Calculated properties

1. PbSiO3 [Pm-3m, no. 221]: PBE cell volume per atom 11 Å³ per atom; vs measured: PbSiO3 (P2/c): volume = 14.79 Å³/atom (diffraction)
2. LuMo3Fe5Ni4 [Cm]: PBE cell volume per atom 13 Å³ per atom
3. In2GaAlP4 [P-4m2, no. 115], biaxially strained by +0.5% in the (001) plane: GFN1-xTB (tight binding) cell volume per atom 24 Å³ per atom
4. La2RuTiO6 [Fm-3m, no. 225]: SevenNet-l3i5 (machine-learned potential) cell volume per atom 13 Å³ per atom
5. HfTaV2Si4 [Pmmm, no. 47]: PET-MAD-S 1.6 (machine-learned potential) cell volume per atom 15 Å³ per atom
6. Co2SiO4 [Fd-3m], +2.4% biaxial strain in the (110) plane: rigid-ion Morse (force field) cell volume per atom 10 Å³ per atom; vs measured: unstrained Co2SiO4 (Pnma): volume = 10.57 Å³/atom (diffraction)
7. VTi2GeSi5 [I4mm, no. 107]: PW91 cell volume per atom 14 Å³ per atom
8. YRu3Si2 [P6/mmm, no. 191]: PBEsol cell volume per atom 16 Å³ per atom
9. 3R-MoS2, biaxially strained by +1.5% in the (0001) plane: rev-vdW-DF2 cell volume per atom 18 Å³ per atom; vs measured: unstrained MoS2 (R3m): volume = 17.61 Å³/atom (diffraction)
10. Mg2STe [R3m, no. 160]: RPBE cell volume per atom 30 Å³ per atom
11. HfMoN2 [C2/m, no. 12]: PBEsol cell volume per atom 11 Å³ per atom
12. B1 PbS, biaxially strained by -0.75% in the (001) plane: optB86b-vdW cell volume per atom 26 Å³ per atom; vs measured: unstrained PbS (Fm-3m): volume = 25.91 Å³/atom (150 K, diffraction)
13. ZrNbMo2N4 [P2/m], +1.5% biaxial strain in the (001) plane: PBEsol cell volume per atom 11 Å³ per atom
14. Nb2TiVS8 [Cm, no. 8]: PBEsol cell volume per atom 21 Å³ per atom
15. PtNiSi2 [P2_1, no. 4]: TPSS cell volume per atom 14 Å³ per atom
16. AlGaN2 [P3m1, no. 156]: r2SCAN cell volume per atom 11 Å³ per atom
17. cubic perovskite CaSnO3: MS2 cell volume per atom 13 Å³ per atom; vs measured: volume = 10.97 Å³/atom (diffraction)
18. ZrN [P63/mmc], started as P63/mmc: PBE cell volume per atom 12 Å³ per atom; vs measured: ZrN (Fm-3m): volume = 11.99 Å³/atom (diffraction)
19. InGaP2 [P3m1], +0.8% biaxial strain in the (0001) plane: MACE-MPA-0 (machine-learned potential) cell volume per atom 24 Å³ per atom
20. GaAl3N4 [P-43m, no. 215]: WC cell volume per atom 11 Å³ per atom
21. zinc-blende CuCl: PBEsol cell volume per atom 19 Å³ per atom; vs measured: volume = 19.90 Å³/atom (diffraction)
22. WC-type NbN [P-6m2], -1.6% biaxial strain in the (0001) plane: PBE cell volume per atom 11 Å³ per atom; vs measured: unstrained NbN (P-6m2): volume = 10.44 Å³/atom (diffraction)
23. Al2TeSe [R3m]: revPBE+D3(BJ) cell volume per atom 27 Å³ per atom
24. K2Ti6V2O17 [C2/m, no. 12]: PBE+U cell volume per atom 14 Å³ per atom